DFT results

| Crystal | Symmetry | System | Theory | Remark | Result | lab value |
|---|---|---|---|---|---|---|
| NbSi7C8 | P3m1 | - | GFN1-xTB (tight binding) | - | atomic volume 11.6 Å³ per atom | - |
| VTaLi2O6 | R-3 | - | PBEsol | - | E_f -2.53 eV per atom | - |
| In2AsN | P-4m2 | (001)-plane biaxial strain: -3%, cell clamped out of plane | vdW-DF | doubtful | density of states within about 0.2 eV of the Fermi energy 0.160 states/eV per atom | - |
| ordered Mg0.2Zn0.8O | R3m | at a pressure of 20 GPa | rigid-ion Morse (force field) | - | atomic volume 10.6 Å³ per atom | - |
| WReS3Se | - | sheet, -3% uniaxial strain in its plane, at right angles to a shortest lattice vector | PBE | - | lattice parameter along the a axis 3.304 angstrom; unit-cell edge length b 5.391 angstrom; average distance from each atom to its closest neighbor 2.411 angstrom; thickness d from the bottommost to the topmost atom 3.355 angstrom; shortest Se nearest-neighbour distance 2.505 angstrom; distance from selenium to the furthest atom in its first coordination sphere 2.564 angstrom | - |
| Zn3SiO5 | R3m | - | PBE | - | conduction-band effective mass 0.29 m0 | - |
| defect chalcopyrite zinc indium selenide | - | +2.25% biaxial strain parallel to (001) | r2SCAN | without LO-TO splitting | top zone-centre optical mode 209 1/cm | - |
| wurtzite indium monophosphide | P6_3mc | - | PBEsol | - | atomic volume 25.3 Å³ per atom | InP (F-43m): volume 25.03 Å³/atom (diffraction) |
| cubic strontium titanium trioxide | Pm-3m | [111] axis strained by +2.4%, remaining dimensions unchanged | GW (G0W0@PBEsol) | - | calculated band gap 3.25 eV | unstrained SrTiO3 (Pm-3m): band gap 3.2 eV (bulk) |
| Al2Ti4CN | P-3m1 | -2.4% biaxial strain parallel to (10-10) | revPBE | - | density of states within about 0.2 eV of the Fermi energy 0.435 states/eV per atom | - |
| α-cristobalite silicon(IV) oxide | P4_12_12 | - | PET-OMat-S (machine-learned potential) | - | relative energy vs. the P3221 polymorph -5.25 meV per atom | - |
| Sr3Ru2S7 | C2/m | - | PET-OMat-S (machine-learned potential) | without LO-TO splitting | top zone-centre optical mode 385 1/cm | - |